With PBEsol, we obtain for monoclinic TaNbSb2 [Cc] a V/N of 20.7 Å^3/atom.
In the lab, unstrained Re (P63/mmc) shows a volume of 14.71 Å³/atom (diffraction). With PET-OMat-S (machine-learned potential), we obtain for hcp Re [P63/mmc] (+1.6% uniaxial strain along [1-100]) a V/N of 15.1 Å^3/atom.
Experiment gives SnO2 (P42/mnm) a volume of 11.91 Å³/atom (diffraction). With PBE, we obtain for alpha-PbO2-type SnO2 [Pbcn] a V/N of 12.2 Å^3/atom.
Calculations on tetragonal MgZnO2 [I41/amd] (+1% strain applied along the [100] axis) with PBEsol yield a strain energy of 0.518 meV/atom and a uniaxial stress (tension positive) of 1.864 GPa.
Calculations on monoclinic LiGaSiO4 [C2/m] with MACE-MPA-0 (machine-learned potential) yield a GH of 68.57 GPa, an aggregate Young's modulus Y (VRH) of 173.8 GPa, a Voigt-Reuss-Hill Poisson ratio ν_VRH of 0.268, a longitudinal wave velocity of the polycrystalline aggregate of 7.280 km/s, a transverse elastic wave velocity in the polycrystal of 4.101 km/s and a ΘD (elastic) of 634.4 K.
Calculations on a sheet of InGaSe2 with PET-OMat-S (machine-learned potential) yield a lowest zone-centre optic mode frequency (negative when imaginary) of 39.95 cm^-1.
When NaO4I (I41/a) is measured, the volume is 14.18 Å³/atom (diffraction). Calculations on NaO4I [F-43m] with MACE-MPA-0 (machine-learned potential) yield a V/N of 23.4 Å^3/atom.
With RPBE, we obtain for tetragonal AuCuMn2As2 [P-4m2] a net magnetization of 1.17 μB/atom.
Calculations on B2 TiFe (P = 4 GPa) with PBE yield a Fermi velocity averaged over the Fermi surface of 4.346 10⁵ m/s, a directionally averaged bare plasma frequency of 3.737 eV and a ρ × λ (directional average) of 19.84 10⁻¹⁶ Ω m².
Calculations on monoclinic Mg9Er2Mn4Pb8 [Cm] with PBE yield a V/N of 24.9 Å^3/atom.
With PBEsol, we obtain for NaCl-type RbBr an effective mass of electrons of 0.36 m_e.
With PBE, we obtain for tetragonal La2CoAlO6 [P4/mmm] (biaxial ε∥ = +1%, (100) plane) a V/N of 11.3 Å^3/atom.
Calculations on VPtSe4 [C2/m] (-1.6% biaxial strain in the (100) plane) with RPBE yield a D(E) averaged from about 0.2 eV below to about 0.2 eV above EF of 0.407 states/eV per atom, a spin polarization near EF of 60.09 % and a maximum local spin moment of 1.371 Bohr magnetons.
Calculations on GeSi3O8 [C2/m] with r2SCAN yield a transverse elastic wave velocity in the polycrystal of 6.487 km/s and a ΘD (elastic) of 1062 K.
With SevenNet-0 (machine-learned potential), we obtain for TiV4Si3 [I4/mcm] (+1.5% biaxial strain in the (001) plane) a strain energy of 5.915 meV/atom and an average in-plane stress (σxx + σyy)/2 (tensile > 0) of 4.554 GPa.
In experiments on BAs (cubic, F-43m), the bulk modulus is 148 GPa. With GFN1-xTB (tight binding), we obtain for hexagonal BAs [P-6m2] a K0 of 74 GPa.
With PBEsol, we obtain for rhombohedral ScTlSe2 [R-3m] (-1.2% strain applied along the [0001] axis) (remark: doubtful: the gap is so narrow that the bands may be inverted) an effective mass of electrons of 0.78 m_e.
Experimentally, Si3N4 (P31c) has an optical gap of 5.6 eV (powder, diffuse reflectance edge). With HSE06@PBE, we obtain for alpha-Si3N4 [P31c] a calculated lowest direct bandgap of 6.236 eV.
Calculations on Co4Ge7Si [C2] (+0.75% uniaxial strain along [100]) with PBE yield a V/N of 14.4 Å^3/atom.
With PBEsol, we obtain for δ-NbN (remark: doubtful) a Fermi velocity averaged over the Fermi surface of 8.458 10⁵ m/s.
Calculations on monoclinic Sc5InAlN7 [Cm] (biaxial ε∥ = -2.4%, (001) plane) with PBEsol yield a hole conductivity effective mass (directional harmonic mean) of 0.541 m_e, a strain energy of 19.86 meV/atom and an average in-plane stress (σxx + σyy)/2 (tensile > 0) of -12.20 GPa.
Calculations on monoclinic In3AlN4 [C2/m] (+1% strain applied along the [010] axis) with PET-MAD-S 1.6+D3(BJ) (machine-learned potential) yield a strain energy of 1.174 meV/atom and a uniaxial stress (tension positive) of 3.157 GPa.
With PW91, we obtain for rhombohedral Ge2SSe [R-3m] an E_form of -0.28 eV/atom.
Calculations on orthorhombic MnCoSi [Pnma] with LDA (VWN) yield a net magnetization of 0.98 μB/atom.